Computed values

KBiS2 (R-3m, no. 166), (11-20)-oriented surface, 10.4 Å thick layer; HSE; calculated direct gap E_g,dir 1.803 eV; vs observed: bulk KBiS2 (alloy, Fm-3m): band gap = 1.23 eV (diffuse reflectance)
InTaS2Se2 (P2_1/c, no. 14), (001)-oriented surface, 12.7 Å thick layer; GGA-PBE; ionization potential 5.80 eV
Fe2Co (Fmmm, no. 69); GGA-PBEsol; atomic volume 11.0 Å^3/atom
PbSnO2 (P4mm, no. 99), atomically thin sheet, 3-layer slab; HSE06@PBE (remark: doubtful); electron affinity 1.62 eV
K6ZnSe4 (P6_3mc, no. 186); PET-OMat-S (machine-learned potential); ΔE_f -1.09 eV atom⁻¹
NiAuSn2 (P-3m1, no. 164), (11-20)-oriented surface, 8.3 Å thick layer; GGA-PBE; work function Φ 4.49 eV
LaB2O4Cl (P-1); PBEsol+D3; atomic volume 13.0 Å^3/atom; vs observed: volume = 13.53 Å³/atom (diffraction)
Mg2CdZnO4 (R3m, no. 160); GGA-PBE (remark: without LO-TO splitting); highest Γ-point phonon frequency 572 cm-1